Benchmark for BiCdSe2Br (Pnma)

Volume. Calculations give 27.06 Å³/atom with r2SCAN+rVV10, 28.7 Å³/atom with GGA-PBE and 25.96 Å³/atom with HSE06+D3. Measurements give 27.14 Å³/atom (293 K, diffraction).